First-principles data

formula	space group	system	theory	remark	result	measured
SnCdPb3Te5	Cm, no. 8	substitutional silver on the lead site (site 2 of 3), 1 in 9	PET-OMAD-S (machine-learned potential)	-	substitution energy 0.96 eV	-
Ba2Ag	I4/mmm	(101) surface, 11.7 Å film	GGA-PBEsol	-	DOS near E_F (about ±0.2 eV) 1.101 states/eV per atom	-
Ni2La3N3P2	I4/mmm, no. 139	(100) face, 5.7 Å film	GGA-PBEsol	-	calculated bandgap energy 0.00 eV	-
Fe2Ni3Cu	P4/mmm	-	PET-OMat-S (machine-learned potential)	without LO-TO splitting	maximum zone-center phonon frequency (no LO-TO splitting) 287 cm⁻¹	-
TiRb3Cl6	R-3, no. 148	-	r²SCAN	-	maximum site-projected spin moment 0.876 Bohr magnetons	-
Ni2La3Ge2	Immm, no. 71	-	r²SCAN	-	DOS near E_F (about ±0.2 eV) 0.760 states/eV per atom	-
GaAl3N4	I-42m	neutral Al vacancy (site 1 of 2), 40-atom cell	r²SCAN	-	net μ_spin per cell 3 Bohr magnetons; maximum site-projected spin moment 0.532 Bohr magnetons	-
Pd2ZrHfGe2	Pmn21, no. 31	-	r²SCAN	-	ρ 10.25 g cm⁻³; average nearest-neighbour interatomic distance 2.611 Å; a-axis length 3.946 Å; b-axis lattice constant 6.681 Å; c lattice constant 7.715 Å; average distance from Zr to its 15 nearest neighbors 3.099 Å	-
Sn2Pd3Au2	C2/m, no. 12	(001) face, 13.0 Å film	r²SCAN	-	surface energy 0.85 J m-2	-
SnCuZr	P-6m2, no. 187	(11-20) face, 6.6 Å film	r²SCAN	-	DOS near E_F (about ±0.2 eV) 0.677 states/eV per atom	-
K3NbO2S2	Fmm2	(110) surface, 13.7 Å film	HSE06	-	average nearest-neighbour interatomic distance 2.282 Å; film thickness t from the outermost nuclear positions 12.55 Å; min. internuclear distance 1.776 Å	-
CsBiSTe	R3m	-	sX-LDA	-	calculated direct gap E_g,dir 1.688 eV	-
CdAg2SiS3Te	Cm, no. 8	(010) face, 3.9 Å film	optB88-vdW	-	calculated direct gap E_g,dir 1.869 eV	-
SnSSe	Pmc21, no. 26	-	r2SCAN+D3(BJ)	-	strong-absorption onset (α = 10 μm⁻¹) 2.276 eV; R(589 nm) 30.49 %; refractive index at 589 nm 3.437; extinction coefficient k at 589 nm 0.305; refractive index at 193 nm 2.211; extinction coefficient k at 193 nm 2.511	-
M-type TaYO4	-	-	r2SCANh	-	calculated widest band gap in the vicinity of the Fermi level 5.456 eV; calculated gap between the highest occupied and lowest unoccupied levels 5.456 eV	optical gap 5.0 eV (single crystal, absorption edge from Tauc plots of polarized transmittance)
SrNbO3	Pnma	(100) surface, 8.5 Å film	HISS	-	calculated bandgap energy 0.00 eV	-
Sn2Au3Pd4	C2/m, no. 12	-	r²SCAN	-	mean atomic volume 17.0 Å³/atom	-
VW4O12	I4/mmm	neutral O vacancy (2-fold site), 34-atom cell, from the pure elements	r²SCAN	-	formation energy 4.92 eV	-
InGaN2	Pmc21	(100) surface, 8.3 Å film	GGA-PBEsol	-	electron affinity χ 4.77 eV	-
beta-Ta2N	-	substitutional oxygen on the nitrogen site (site 2 of 2), 1 in 9	r²SCAN	-	substitution energy -0.28 eV	-
LiIrBi2O6	R3	Pb substituting for Bi (site 1 of 2), 1 in 8	SG4	-	DOS near E_F (about ±0.4 eV) 0.451 states/eV per atom	-
In5As3Sb2	C2/m	(100) surface, 9.3 Å film	r²SCAN	-	calculated bandgap energy 0.00 eV	InAs0.6Sb0.4 (random alloy without CuPt ordering, F-43m): band gap 0.12 eV (film, 13 K, photoluminescence)
W4VTa3	P4/mmm, no. 123	(110) face, 4.5 Å film	r²SCAN	-	surface energy 3.08 J m-2	-
InPd2BaGe	P4/nmm, no. 129	(100) face, 4.5 Å film	LDA	-	electron work function 2.98 eV	-